Simulation summary

At the DFT (r2SCAN) level, a two-dimensional structure of NaGaSeTe (on the lattice of InGaSeTe) (remark: doubtful) shows a vacuum work function of 4.77 eV.

According to DFT (LDA), monoclinic Ta$_2$VMn in P2/m, #10 (-2% biaxial strain in the (001) plane) (remark: doubtful) has an energy difference ΔE with respect to the unstrained lattice of 10.90 meV/atom.

At the MACE-MPA-0+D3(BJ) (machine-learned potential) level, rhombohedral ScIn$_2$AlO$_6$ in R3, #146 (-2.4% biaxial strain in the (0001) plane) shows an energy difference ΔE with respect to the unstrained lattice of 15.66 meV/atom and an average in-plane normal stress (+ tensile, − compressive) of -9.367 GPa.

According to DFT-PBE, tetragonal BaYAgCuO$_5$ in P4mm, #99 (-1% biaxial strain in the (001) plane) (remark: doubtful) has a magnetic moment of 0.05 μB/atom.

At the DFT (r2SCAN) level, hexagonal CrSi$_2$ in P6$_4$22, #181 (-2.25% biaxial strain in the (0001) plane, other dimensions held) shows a frequency of the lowest Γ-point optical mode (negative values denote imaginary frequencies) of 216.0 cm^-1.

At the DFT (r2SCAN) level, orthorhombic Pb$_3$ZrTi$_2$O$_9$ in Pmm2, #25 (+1% biaxial strain in the (001) plane) shows a longest O–neighbour distance in the first coordination sphere of 2.142 Å.

At the EAM (force field) level, rhombohedral TaCuAl$_{10}$ in R$\bar{3}$, #148 (+1% uniaxial strain along [0001]) (remark: doubtful: it relaxed to a cell whose proportions differ from the given one's by over 8%) shows an atomic volume of 16.5 A^3/atom.

According to r²SCAN+D3(BJ), hexagonal GaB$_5$N$_6$ in P$\bar{6}$2m, #189 (-1.6% biaxial strain in the (11-20) plane) has a lattice parameter a of 4.484 Å, a unit-cell parameter c of 6.348 Å, a ρ$_{calc}$ of 3.090 g/cm³, a mean distance to the closest neighbouring atom of 1.474 Å, a minimum first-shell distance around Ga of 1.747 Å and a longest Ga–neighbour distance in the first coordination sphere of 1.749 Å.

According to DFT-PBEsol, hexagonal Ni$_2$Si (at 10 GPa) has a relative change in volume ΔV/V$_0$ of -3.983 %.

According to DFT (r2SCAN), a sheet of GaI3 (remark: without LO-TO splitting) has a highest optical phonon frequency at Γ of 205 cm^-1.

At the DFT-PBEsol level, tetragonal PbTi$_2$SnO$_6$ in P4/mmm, #123 (at 3 GPa) shows an atomic volume of 11.8 A^3/atom.

At the DFT-PBE level, monoclinic ordered Si$_{0.5}$Sn$_{0.5}$ in Cm, #8 (-2% biaxial strain in the (010) plane) shows a D(E) averaged from about 0.2 eV below to about 0.2 eV above E$_F$ of 0.074 states/eV per atom, an energy difference ΔE with respect to the unstrained lattice of 8.319 meV/atom and an average in-plane normal stress (+ tensile, − compressive) of -2.371 GPa.

At the DFT (LDA) level, monoclinic ordered Hf$_{0.5}$Zr$_{0.5}$WSi$_2$ in Pm, #6 (remark: doubtful: it includes the strain energy of another functional's geometry) shows a heat of formation of -0.46 eV per atom.

At the DFT-PBEsol level, Al4PSb2As in Pm shows a K$_0$ of 64 GPa.

At the PET-OMat-S (machine-learned potential) level, trigonal TaCrAl$_{10}$ in P312, #149 shows an elastic modulus C$_{44}$ of 85.87 GPa.

According to PBE+D3(BJ), SbSI in Pnma (started as Pna21) has an atomic volume of 28.8 A^3/atom. Experiment gives SbSI (Pnma) a volume of 29.73 Å³/atom (diffraction).

According to GFN1-xTB (tight binding), β-Si3N4 in P63/m (+1% uniaxial strain along [0001]) has an energy difference ΔE with respect to the unstrained lattice of 1.128 meV/atom and an axial stress under uniaxial loading (tensile positive) of 3.182 GPa.

According to DFT (r2SCAN), a two-dimensional structure of SnO has an ionization potential (IP) of 5.78 eV.

At the DFT-PBEsol level, trigonal BaSr$_2$Ti$_3$O$_9$ in P$\bar{3}$m1, #164 (+1.5% biaxial strain in the (0001) plane) shows a lattice parameter a of 5.632 Å, a unit-cell parameter c of 6.729 Å, a ρ$_{calc}$ of 5.392 g/cm³, a mean distance to the closest neighbouring atom of 2.130 Å, a minimum first-shell distance around O of 1.971 Å and a longest O–neighbour distance in the first coordination sphere of 1.980 Å.

According to DFT-PBE, orthorhombic MnFeRuNi$_5$ in Pmm2, #25 has a D(E) averaged from about 0.2 eV below to about 0.2 eV above E$_F$ of 1.061 states/eV per atom, a spin polarization P close to the Fermi level of 1.64 % and a largest local magnetic moment (spin contribution) of 2.776 μB.

According to DFT-PBEsol, baddeleyite-type TiO$_2$ (+2% biaxial strain in the (100) plane) has a lattice parameter a of 4.741 Å, a cell length b of 4.964 Å, a unit-cell parameter c of 5.104 Å, a ρ$_{calc}$ of 4.489 g/cm³, a mean distance to the closest neighbouring atom of 1.913 Å and a minimum first-shell distance around Ti of 1.876 Å. When unstrained TiO2 (akaogiite, P21/c) is measured, the density is 4.72 g/cm³.

According to SevenNet-l3i5 (machine-learned potential), alpha′-CoFe (-1% biaxial strain in the (001) plane) has an atomic volume of 11.4 A^3/atom. Measurements on unstrained CoFe (Pm-3m) find a volume of 11.66 Å³/atom (diffraction).

According to DFT (r2SCAN), monoclinic ordered Hf$_{0.5}$Ti$_{0.5}$N in Cm, #8 has an atomic volume of 10.6 A^3/atom.

At the MEAM (force field) level, Fe2CoNi in P4/mmm (-1.5% uniaxial strain along [100]) shows an atomic volume of 11.4 A^3/atom.

According to DFT (r2SCAN), orthorhombic LiCr$_3$O$_8$ in Pnnm, #58 (remark: not the ground state) has a heat of formation of -2.03 eV per atom.

At the DFT-PBEsol level, monoclinic In$_4$GaAlN$_6$ in Cm, #8 (-2.4% uniaxial strain along [100]) shows an atomic volume of 13.6 A^3/atom.

At the DFT (LDA) level, trigonal CoNiIn in P3m1, #156 (+2% biaxial strain in the (0001) plane) shows a magnetic moment of 0.36 μB/atom.

At the DFT (LDA) level, orthorhombic PbSrZr$_2$O$_6$ in Amm2, #38 (remark: doubtful) shows an electron band mass of 0.94 m_0.

According to DFT-PBE, tetragonal ordered Hf$_{0.5}$Zr$_{0.5}$O$_2$ in P$\bar{4}$m2, #115 (-1.6% uniaxial strain along [110]) (remark: doubtful) has a harmonic mean of the directional hole effective masses of 1.258 m_0.

At the hybrid DFT (HSE06) level, In2Ga2AlP5 in C2 (C2 order) shows a calculated E$_g$ of 2.18 eV.

According to MS2, alpha-Ga$_2$O$_3$ in R$\bar{3}$c, #167 (remark: doubtful: it includes the strain energy of another functional's geometry) has an energy relative to the C2/m phase of -46.04 meV/atom.

According to HSE06@PBE, WMoSe4 in Pmma has a calculated smallest valence-to-conduction band gap at the same k-point of 1.511 eV. In the lab, WMoSe4 (alloy, P63/mmc) shows a smallest direct gap of 1.6 eV (80 K, reflectance).